Computed values

[PBEsol] GdSnAl3 (I4mm, tetragonal): density = 5.519 g/cm³, mean distance to the nearest neighbour = 2.733 Å, lattice constant a = 4.201 Å, lattice constant c = 12.17 Å, mean distance from the Sn site to its 5 nearest neighbours = 2.790 Å
[PBEsol] K4NiSb2S8 (P-1): shear modulus (Hill average) = 6.06 GPa, Young's modulus (Hill average) = 15.73 GPa, Poisson's ratio (Hill average) = 0.298, longitudinal speed of sound in a polycrystal = 2.721 km/s, transverse speed of sound in a polycrystal = 1.459 km/s
[PET-MAD-S 1.6+D3(BJ) (machine-learned potential)] ordered InP0.75Sb0.25 (Amm2, orthorhombic) (remark: without LO-TO splitting): highest zone-center phonon frequency = 313 cm-1
[PET-OMAD-S (machine-learned potential)] CsRbHgGeSe4 (I-4, tetragonal): highest zone-centre vibration of the computed cell = 258.3 cm⁻¹
[r2SCAN] SnPbSi6 (P-42m, tetragonal), cell parameters taken from SnGeSi6: mean distance to the nearest neighbour = 2.384 Å, mean distance from the Pb site to its 4 nearest neighbours = 2.546 Å
[PBEsol] Fe2PbO4 spinel (remark: not the ground state): bulk modulus = 134 GPa
[LDA] Be2AsN3 (Cmc21, orthorhombic): theoretical band gap = 3.49 eV
[PET-MAD-S 1.6 (machine-learned potential)] Ca2PdNiZn (Imm2), at 10 GPa: volume = 17.7 Å³/atom
[rSCAN] ZrV3CN3 (Amm2, orthorhombic): density of states within about 0.2 eV of the Fermi level = 0.416 states/eV per atom
[SevenNet-l3i5+D3(BJ) (machine-learned potential)] CuTaO3 (R-3c) (remark: without LO-TO splitting): highest zone-center phonon frequency = 806 cm-1
[PBEsol] K2TeO4 (I4/mmm, tetragonal) (remark: without LO-TO splitting): highest zone-center phonon frequency = 712 cm-1
[r2SCAN] Ca2Zn3S5 (R3m, rhombohedral): hole mass (harmonic mean over directions) = 0.682 m_e
[PET-MAD-S 1.6 (machine-learned potential)] TaNbCSn (P-3m1, trigonal): volume = 15.9 Å³/atom
[PET-OMat-S (machine-learned potential)] ordered Mg0.5Hg0.5Te (I-42d, tetragonal): elastic constant C44 = 17.69 GPa, Poisson's ratio (Hill average) = 0.342, longitudinal speed of sound in a polycrystal = 3.022 km/s, transverse speed of sound in a polycrystal = 1.482 km/s, elastic Debye temperature = 150.6 K
[PBEsol] BaLa2SnO6 (R3): mean electron effective mass = 0.52 m_e
[r2SCAN] L12 ZrAl3 (Pm-3m, cubic): formation energy = -0.51 eV/atom; vs lab value: ZrAl3 (D023 tetragonal (tI16), I4/mmm): formation enthalpy -206.4 kJ/mol (298 K, solution calorimetry in liquid Al)